Computed values

In experiments on BeTe (F-43m), the density is 5.09 g/cm³. With r²SCAN, we obtain for BeTe (No. 136) a length of lattice vector a of 6.881 Å, a c-axis length of 4.014 Å, a crystallographic density Dx of 4.774 g cm⁻³, a mean nearest-neighbour (NN) spacing of 2.428 Å, a minimum distance from Be to its nearest neighbors of 2.428 Å and a maximum first-shell Be–neighbour separation r_max of 2.478 Å.
With LDA, we obtain for AlAgSeTe (No. 9) a harmonic average of the effective mass of holes over crystal directions of 0.244 m_e.
With r²SCAN+rVV10+SOC, we obtain for Cd6STe5 (No. 164) an average volume per atom of 26.3 Å³ per atom.
Calculations on AcSCl (F-43m) (+0.5% biaxial strain in the (111) plane) with PET-OMat-S (machine-learned potential) yield an average volume per atom of 29.4 Å³ per atom.
Calculations on Pt5Pd2Ag (No. 38) with PBEsol yield a crystallographic density Dx of 17.81 g cm⁻³, a mean nearest-neighbour (NN) spacing of 2.714 Å, a length of lattice vector a of 4.617 Å, a b of 5.477 Å, a c-axis length of 9.558 Å and a mean Ag–neighbor distance (12 nearest neighbors) of 2.782 Å.
Calculations on CdZnHgMgTe4 (No. 8) with LDA yield a ΔEf of -0.34 eV per atom.
Calculations on Al2Ga2InN5 (No. 160) with r²SCAN yield an average volume per atom of 11.8 Å³ per atom.
Calculations on stannite CdCu2GeSe4 with HSE12s yield an average volume per atom of 23.5 Å³ per atom.
Calculations on SnRbH2 (No. 5) (in the RbGeH2 lattice) with r²SCAN (remark: without LO-TO splitting) yield an ω_max(Γ) of 1624 1/cm.
With r²SCAN+SOC, we obtain for AlGaMgSeS2Te (No. 1) an average volume per atom of 25.6 Å³ per atom.
In the lab, AlSb (F-43m) shows a volume of 28.86 Å³/atom (diffraction). With PET-OMat-S+D3(BJ) (machine-learned potential), we obtain for AlSb an average volume per atom of 29.1 Å³ per atom.
With PBEsol, we obtain for HfSiP2 (No. 6) (remark: without LO-TO splitting) an ω_max(Γ) of 506 1/cm.
Calculations on Ir2Sc3YMg4 (No. 38) with PBEsol yield an average volume per atom of 21.1 Å³ per atom.
Calculations on Zr2NaKO6 (No. 8) with SevenNet-0 (machine-learned potential) yield a ΔEf of -2.46 eV per atom.
With vdW-DF2, we obtain for Al4Co2Rh (No. 166) a DOS within ~0.2 eV of EF of 0.678 states/eV per atom.
Calculations on MgBaSbH (No. 156) with r²SCAN yield an electron effective mass m* of 0.34 m_e.
In the lab, unstrained SiO2 (P3221) shows a volume of 12.56 Å³/atom (diffraction). Calculations on SiO2 (No. 14) (-2.4% equibiaxial strain in (001)) with PET-OMAD-S (machine-learned potential) yield an average volume per atom of 14.4 Å³ per atom.
Calculations on SnBaK2I6 (No. 146) (-0.8% axial strain in the [11-20] direction) with PBEsol yield an average volume per atom of 47.1 Å³ per atom.
With PBEsol, we obtain for B19 VPt (Pmma) (-1.6% uniaxial strain along [010]) a lowest optical-branch frequency at the BZ center (negative for an imaginary mode) of 96.18 1/cm.
With rVV10, we obtain for SnPtS2Se2 (No. 6) (at 6 gigapascals) (remark: without LO-TO splitting) an ω_max(Γ) of 310 1/cm.
With r²SCAN+D3(BJ)-ATM, we obtain for Al3CuAs2Se2 (No. 115) a ΔEf of -0.66 eV per atom.
Calculations on MnTi3 (No. 71) with PBEsol yield a transverse sound velocity vt of the polycrystalline aggregate of 3.464 km/s and a θD from elastic constants of 470.4 K.
Calculations on GaAl3N4 (No. 115) with PBEsol yield an electron effective mass m* of 0.37 m_e.
Calculations on Al2NP (Pmc21) (-1.5% uniaxial strain along [010]) with PBEsol yield an average volume per atom of 14.6 Å³ per atom.
With DD-r²SCANH, we obtain for Y2BiSbS6 (Pm) a theoretical band gap of 1.58 eV.
Calculations on CsLaPbF6 (P3) with r²SCAN+rVV10 yield a ΔEf of -3.54 eV per atom.
Calculations on GaYF6 (No. 225) (+1% equibiaxial strain in (001)) with PBEsol yield a theoretical lowest direct band-gap energy E_dir of 6.540 eV.
Calculations on SnCa2S3 (No. 164) with MVS yield an electron effective mass m* of 0.51 m_e.
Calculations on VAg3 (Pm-3m) with r²SCAN+rVV10 yield a net spin moment of 0.94 μ_B/atom.
Calculations on Eu2O2Se (No. 164) (-2% axial strain in the [11-20] direction) with SevenNet-l3i5 (machine-learned potential) yield an average volume per atom of 19.3 Å³ per atom.
With HSE12s, we obtain for GaSc3C (No. 194) (in the Sc3GaO lattice) (remark: doubtful) a DOS within ~0.2 eV of EF of 0.164 states/eV per atom.
Calculations on TaLi3Se4 (No. 215) with rMGGAC yield a theoretical band gap of 3.30 eV.